When Ba5(PO4)3Cl (P63/m) is measured, the volume is 16.68 Å³/atom (diffraction). At the DFT-HSE06 level, barium chlorapatite (Ba$_{5}$(PO$_{4}$)$_{3}$Cl) shows a V/N of 16.9 Å3/atom. At the r²SCAN+rVV10 level, Li$_{2}$BaMg$_{3}$ (P6/mmm) shows a V/N of 28.1 Å3/atom. According to DFT-r2SCAN, Ca$_{2}$RhSi$_{2}$ (C2/m) has a V/N of 20.6 Å3/atom. At the DFT-r2SCAN level, Y$_{16}$NiRu$_{15}$O$_{48}$ (P$\bar{1}$) shows a V/N of 11.4 Å3/atom. According to DFT-r2SCAN, Sm$_{2}$Te$_{3}$ (samarium(III) telluride) (Pnma) has a V/N of 32.0 Å3/atom. At the r²SCAN+D4 level, SbS2 (C2/m) shows a V/N of 24.1 Å3/atom. At the DFT-PBEsol level, SrPd$_{5}$Sn$_{3}$ (Pnma) shows a V/N of 19.4 Å3/atom. According to r²SCAN+rVV10, CuMg$_{2}$InS$_{4}$ (Pmn2$_{1}$) has a V/N of 21.8 Å3/atom.